Task: estimate the GAM result for CoNi6Sb [P4/mmm] (+0.5% biaxial strain in the (110) plane).
Answer: net magnetic moment 0.56 μB/atom

Task: estimate the SevenNet-0 (machine-learned potential) result for La4MnPdN4 [Cmmm, No. 65].
Answer: volume 18.1 Å³/atom

Q: What does r²SCAN give for TaC [P63/mmc] (started as wurtzite)?
A: The calculated band gap is 0.00 eV.

Q: What does optPBE-vdW give for Co2Pd2Ni [I4mm, No. 107]?
A: The net magnetic moment is 0.89 μB/atom.

Task: estimate the r²SCAN result for Ag4In3 [I4/mmm, No. 139].
Answer: lattice constant a 3.685 Å, lattice constant c 20.73 Å, density 9.152 g/cm³, mean distance to the nearest neighbour 2.869 Å, shortest distance from In to its first shell of neighbours 2.844 Å and longest distance from In to its first shell of neighbours 3.148 Å

Q: What does GGA-PBEsol give for Ti [P6/mmm] (+1% uniaxial strain along [0001])?
A: The calculated band gap is 0.00 eV.
When unstrained Ti (P63/mmc) is measured, the band gap is 0 eV (a metal, no gap).

Q: What does SCAN+rVV10 give for rhombohedral graphite (C) [R-3m] (+2.4% uniaxial strain along [1-100])?
A: The volume is 8.9 Å³/atom.
Experimentally, unstrained C (R-3m) has a volume of 8.74 Å³/atom (diffraction).

Q: What does GGA-PBEsol give for Be2CuScTe4 [I-42m]?
A: The formation energy is -0.41 eV/atom.